Formula, Symmetry, Case, Functional, Remark, Result, experiment
HfTiZr2O8, I-42m, "neutral zirconium vacancy defect, 24 atoms per supercell", mBJ, -, theoretical largest energy gap near the Fermi level 1.255 eV; theoretical occupied-unoccupied gap 0.257 eV, -
NbO2, I41/a, "substitutional antimony impurity at the niobium site, substitution level 1/8", PBEsol, -, theoretical largest energy gap near the Fermi level 0.310 eV; theoretical occupied-unoccupied gap 0.000 eV, "NbO2 (distorted rutile (tetragonal), I41/a): band gap 0.76 eV (film, 300 K, spectroscopic ellipsometry and absorption spectroscopy)"
4H-SiC, P63mc, -, PBE0, -, theoretical largest energy gap near the Fermi level 3.944 eV; theoretical occupied-unoccupied gap 3.944 eV, "band gap 3.26 eV (4H, indirect)"
HfGeZrTiO8, C2, "neutral interstitial copper atom, 24 atoms per supercell", PBE0, doubtful, theoretical largest energy gap near the Fermi level 2.569 eV, -
ordered Cd0.75Zn0.25Se, P-43m, "substitutional sulfur impurity at the selenium site, substitution level 1/16", HSE06@PBE, -, theoretical largest energy gap near the Fermi level 1.588 eV; theoretical occupied-unoccupied gap 1.588 eV, -
ordered Cs0.75Rb0.25F, Pm-3m, -, HSE03, -, theoretical largest energy gap near the Fermi level 6.891 eV; theoretical occupied-unoccupied gap 6.891 eV, -
gamma-Ge3N4, -, "substitutional carbon impurity at the nitrogen site, substitution level 1/16", HSE06+D3(BJ), -, theoretical largest energy gap near the Fermi level 1.625 eV; theoretical occupied-unoccupied gap 0.000 eV; cell spin magnetic moment 0.999 μB; maximum local spin moment 0.304 μB, -
ScGe2SbTe5, P3m1, "neutral germanium vacancy defect (site 1 of 2), 36 atoms per supercell", rev-vdW-DF2, -, theoretical largest energy gap near the Fermi level 0.497 eV; theoretical occupied-unoccupied gap 0.000 eV, -